Computed values

trigonal S2 Se2 Ti1 W1 (space group P3m1, no. 156) was studied in rev-vdW-DF2, where its cell volume per atom equals 19.6 A^3/atom. Within DFT (LDA), ZrTiNi2Si4 (space group Pm) (+4.5% biaxial strain in the (010) plane) is found to have a cell volume per atom of 13.9 A^3/atom. Experiment gives HfO2 (P21/c) a volume of 11.53 Å³/atom (diffraction). Within DFT (LDA), orthorhombic hafnium(IV) oxide (space group Pca2₁, no. 29) is found to have a cell volume per atom of 10.6 A^3/atom. Within SCAN, tetragonal C1 N1 Nb1 Ta1 (space group P4/mmm, no. 123) is found to have a cell volume per atom of 11.0 A^3/atom. Ag2NiSn (space group P4/nmm) (-1.5% biaxial strain in the (001) plane) was studied in PET-OMAD-S (machine-learned potential), where its cell volume per atom equals 16.1 A^3/atom. When unstrained AlTaO4 (C2/m) is measured, the volume is 11.73 Å³/atom (diffraction). Within DFT-PBEsol, monoclinic aluminum orthotantalate (space group C2/m, no. 12) (ε_[010] = -2.25%, uniaxial) is found to have a cell volume per atom of 11.7 A^3/atom. Within DFT (LDA), rhombohedral As4 B3 Ga1 (space group R3m, no. 160) is found to have a cell volume per atom of 15.3 A^3/atom. monoclinic Ag1 Al5 Cu4 (space group C2/m, no. 12) (ε_[010] = +2.4%, uniaxial) was studied in DFT-r2SCAN, where its cell volume per atom equals 14.6 A^3/atom.